DFT results

* Pt2Ir2GeSi3 (Pm, No. 6), -1% biaxial strain in the (001) plane: r2SCAN average volume per atom 14.8 Å^3/atom
* Be (P63/mmc), at 12 GPa: r2SCAN+rVV10 DOS within ~0.2 eV of E_F 0.052 states/eV per atom, direction-averaged ω_p 6.089 eV, intraband plasma energy for polarisation parallel to the basal plane 6.538 eV, Drude plasma energy ħω_p along the c axis 5.071 eV, directionally averaged resistivity–mean free path product 18.24 10⁻¹⁶ Ω m², ρλ figure of merit for basal-plane transport 16.17 10⁻¹⁶ Ω m²
* ZnMg3O4 (Cmmm, No. 65): PBE (remark: without LO-TO splitting) top zone-centre optical mode 546 cm^-1
* SnSiSSe3, 2D form: r2SCAN (remark: doubtful) electron affinity χ 5.59 eV
* Pb3Ge7C2 (Cm, No. 8), on the lattice of Sn3Ge7C2: r2SCAN DOS within ~0.4 eV of E_F 0.219 states/eV per atom
* YI3, 2D form, on the lattice of BiI3: LAK electron affinity χ 3.25 eV
* PdAuSn8 (C222): PBEsol (remark: doubtful: it includes the strain energy of another functional's geometry) heat of formation -0.21 eV per atom
* PbFCl-type SrFCl: GLLB-SC conduction-band effective mass 0.59 m0
* Al6PAs3Sb2 (Cm), at 2 GPa: PBE conduction-band effective mass 0.34 m0
* NiFeO2 (Fd-3m, No. 227): PBEsol (remark: not the ground state) DOS within ~0.4 eV of E_F 0.905 states/eV per atom, spin polarization near E_F -78.08 %, maximum site-projected spin moment 3.612 μ_B
* HfGe2SiO8 (Pm, No. 6), +0.8% biaxial strain in the (001) plane: r2SCAN+rVV10 calculated E_g^dir 2.465 eV
* AlGa3P4 (Amm2, No. 38), at 1.5 GPa: PBEsol directionally averaged hole effective mass (harmonic mean) 0.241 m0
* AlYN2 (P4/mmm, No. 123), on the lattice of YScN2: PBEsol average distance from each atom to its closest neighbor 2.337 Å, average Al-site bond length (6 nearest neighbors) 2.342 Å
* Ga3InP2Sb2 (R3m, No. 160): PET-MAD-S 1.6 (machine-learned potential) incompressibility 58 GPa
* Ga3B2As4Sb (R3m), +1% biaxial strain in the (0001) plane: PBE average volume per atom 21.2 Å^3/atom
* WSb2 (Pnnm, No. 58): LDA (VWN) calculated energy band gap 0.00 eV
* CuNiCo (Imm2, No. 44), +3.6% shear strain between [010] and [100]: PBEsol DOS within ~0.2 eV of E_F 1.185 states/eV per atom, mean Fermi speed 2.306 10⁵ m/s, spin polarization near E_F -74.07 %, maximum site-projected spin moment 1.644 μ_B, strain energy per atom 5.673 meV atom⁻¹, shear stress 4.744 GPa
* ZnSr2H6 (I4/mmm, No. 139): PBEsol heat of formation -0.42 eV per atom
* InGaSb2 (R-3m): PBEsol lowest zone-center optical phonon frequency (negative if imaginary) 72.33 cm^-1
* PbGe7 (P3m1, No. 156): LDA average volume per atom 24.6 Å^3/atom
* B6P (R-3m), at 3 GPa: PBE (remark: without LO-TO splitting) top zone-centre optical mode 1059 cm^-1
* rutile HfO2: PBE calculated density 9.181 g cm⁻³, cell parameter a 4.860 Å, c-axis length 3.224 Å, average Hf-site bond length (6 nearest neighbors) 2.096 Å [measured: HfO2 (phase not stated): density = 10.108 g/cm³ (X-ray diffraction)]
* ScTaO4 (P-4m2), on the lattice of AlTaO4: PBE calculated E_g^dir 2.978 eV
* cinnabar-type HgO, +0.75% uniaxial strain along [1-100]: PBE+D3(BJ) (remark: doubtful) static relative permittivity 12.1 [measured: unstrained HgO (Pnma): static permittivity = 9.4 (298 K, yellow form, at 100 kHz)]
* AgCl (F-43m, No. 216): PBEsol Hill-averaged shear modulus G_H 2.33 GPa, Hill-averaged Young's modulus 6.85 GPa, C11 40.83 GPa, C12 38.63 GPa, C44 3.82 GPa [measured: AgCl (Fm-3m): Young's modulus = 20 GPa; AgCl (rocksalt, Fm-3m): shear modulus = 8.1 GPa]
* Ga3LuO6 (Cm): HSE06@PBE calculated E_g^dir 4.087 eV
* Cu5IrWTi3 (Amm2, No. 38), at 8 GPa: vdW-DF-C09 average volume per atom 13.0 Å^3/atom
* InCu2Ag (Pm, No. 6): PBE+D3(BJ) average volume per atom 15.3 Å^3/atom
* Cu7HgS6Te2 (P3m1, No. 156): PBEsol average volume per atom 19.3 Å^3/atom
* hexagonal La2O3 (P-3m1): rSCAN calculated energy band gap 4.22 eV [measured: band gap = 5.4 eV (single crystal, optical absorption edge)]
* In6LaLi (P4/mmm, No. 123), +3% uniaxial strain along [110], other dimensions held: PBEsol (remark: doubtful: the k-mesh, or the interpolation on it, may be too coarse) strain energy per atom 3.961 meV atom⁻¹, uniaxial tensile stress (negative in compression) 1.889 GPa
* HfWSTe3, 2D form: PBEsol (remark: doubtful) work function φ 4.95 eV